First-principles data

Cs2Hg3I8 (space group Cm), on the r2SCAN+rVV10 structure
functional: G₀W₀@r2SCAN
computed smallest direct band-gap energy E_g,dir: 3.36 eV

spinel CoCr2O4 (space group Fd-3m)
functional: DFT-PBEsol
ΔE_f: -1.65 eV/atom
observed: formation enthalpy -1432.2 kJ/mol (spinel, 298 K)

CeIn3 intermetallic (space group Pm-3m)
functional: MACE-MPA-0 (a learned potential that was trained on PBE), at its own relaxed structure and not DFT's
ΔE_f: -0.42 eV/atom
observed: formation enthalpy -47.88 kcal/mol (AuCu3 type, 298 K, DTA)

chromium gallium carbide Cr2GaC (space group P6_3/mmc)
functional: r2SCANh
bulk elastic modulus: 126 GPa
observed: bulk modulus 188 GPa (powder, synchrotron XRD in a diamond anvil cell to 50 GPa)